When SnZrBa2O6 [Fm-3m] (+1% biaxial strain in the (001) plane) is calculated with PET-OMat-S (machine-learned potential), the volume is 15.1 Å³/atom. We ran PET-OMAD-S (machine-learned potential) on WTaN2 [Imm2] and found that its volume is 10.4 Å³/atom. When Zn2SrGe2 [I4/mmm] is calculated with r²SCAN, the volume is 20.3 Å³/atom. We ran SCAN on In4AsN3 [P-43m] (+2.25% uniaxial strain along [111]) and found that its volume is 18.4 Å³/atom. When CdMgHF3 [Cmcm] (at 6 GPa) is calculated with GGA-PBEsol, the volume is 11.6 Å³/atom. When NbTaSc2O8 [C2] is calculated with MACE-MPA-0 (machine-learned potential), the volume is 12.1 Å³/atom. When Ag3Ga3Sn2 [Pmm2] (at 1 GPa) is calculated with GGA-PBE, the volume is 20.6 Å³/atom. When cubic ZrN (at 4 GPa) is calculated with CHGNet 0.3.0 (machine-learned potential), the volume is 12.0 Å³/atom. Experiment gives ZrN (Fm-3m) at ambient pressure a volume of 11.99 Å³/atom (diffraction). We ran GGA-PBE on MgZnF4 [P-421m] (+3% biaxial strain in the (001) plane) and found that its volume is 12.2 Å³/atom. When MoWNb [P3m1] is calculated with PET-OMat-S (machine-learned potential), the volume is 16.6 Å³/atom. When K2TeOF4 [Cmcm] is calculated with r²SCAN, the volume is 17.3 Å³/atom. Experiment gives it a volume of 17.95 Å³/atom (diffraction). We ran r²SCAN on rock salt LaSb (+1.5% biaxial strain in the (001) plane) and found that its volume is 36.3 Å³/atom. Measurements on unstrained LaSb (Fm-3m) find a volume of 34.35 Å³/atom (diffraction). We ran GGA-PBE on Al2CuIr [P4/mmm] (at 4 GPa) and found that its volume is 13.2 Å³/atom. We ran GGA-PBE on BaSb2 [Cmmm] and found that its volume is 37.1 Å³/atom. Experiment gives BaSb2 (P21/m) a volume of 34.73 Å³/atom (293 K, diffraction). We ran PBE+D3(BJ) on S [P3221] (at 4.5 GPa) and found that its volume is 19.0 Å³/atom. As measured, S (Fddd) at ambient pressure has a volume of 26.15 Å³/atom (293 K, diffraction). When NiAs-type CoSb is calculated with AM05, the volume is 16.4 Å³/atom. Measurements on it find a volume of 17.03 Å³/atom (diffraction). We ran MACE-MPA-0 (machine-learned potential) on Al2Ga2InSb5 [Imm2] and found that its volume is 31.0 Å³/atom. When BaAl2Te4 [I422] is calculated with rev-vdW-DF2, the volume is 35.7 Å³/atom. In experiments on BaAl2Te4 (P4/nbm), the volume is 34.77 Å³/atom (diffraction). We ran GGA-PBEsol on beta-Ti (at 10 GPa) and found that its volume is 15.2 Å³/atom. In the lab, Ti (Im-3m) at ambient pressure shows a volume of 17.68 Å³/atom (298 K, diffraction). We ran DFT-LDA on zinc blende MgO and found that its volume is 11.6 Å³/atom. When MgO (Fm-3m) is measured, the volume is 9.31 Å³/atom (296 K, diffraction). When delafossite AgAlO2 [R-3m] is calculated with PBE+U, the volume is 11.4 Å³/atom. As measured, AgAlO2 (P63/mmc) has a volume of 11.09 Å³/atom (diffraction). When Ni6SbTe2 [I4mm] is calculated with GGA-PBE, the volume is 15.5 Å³/atom. When wurtzite AlSb [P63mc] (-1.2% biaxial strain in the (0001) plane) is calculated with PBE+D4, the volume is 28.6 Å³/atom. In the lab, unstrained AlSb (F-43m) shows a volume of 28.86 Å³/atom (diffraction). We ran GGA-PBEsol on In4GaAlN6 [Cm] (-3.6% uniaxial strain along [100]) and found that its volume is 13.5 Å³/atom. We ran GGA-PBE on AlTi [R-3m] and found that its volume is 16.8 Å³/atom. We ran PET-OMat-S (machine-learned potential) on Cu2Sb [P4/nmm] and found that its volume is 16.5 Å³/atom. In the lab, it shows a volume of 16.28 Å³/atom (diffraction). When ordered CdSe0.5Te0.5 [R3m] (-1.5% biaxial strain in the (0001) plane) is calculated with Stillinger-Weber (force field), the volume is 30.1 Å³/atom. We ran SevenNet-0 (machine-learned potential) on SnFe6Ge2Si3 [P3m1] (+2.4% uniaxial strain along [0001]) and found that its volume is 14.1 Å³/atom. We ran PET-MAD-S 1.6 (machine-learned potential) on Cu2Pt [C2/m] (+2% biaxial strain in the (001) plane) and found that its volume is 13.3 Å³/atom. We ran PET-OMat-S (machine-learned potential) on MnBaPAs [I4/mmm] and found that its volume is 22.1 Å³/atom. We ran SevenNet-l3i5 (machine-learned potential) on NiCo5Ge3Si3 [Imm2] (remark: doubtful: it relaxed to a cell whose proportions differ from the given one's by over 8%) and found that its volume is 11.7 Å³/atom. When TaN [P-62m] (-3% biaxial strain in the (0001) plane) is calculated with GGA-PBEsol, the volume is 10.8 Å³/atom. In experiments on unstrained TaN (P-62m), the volume is 11.34 Å³/atom (diffraction).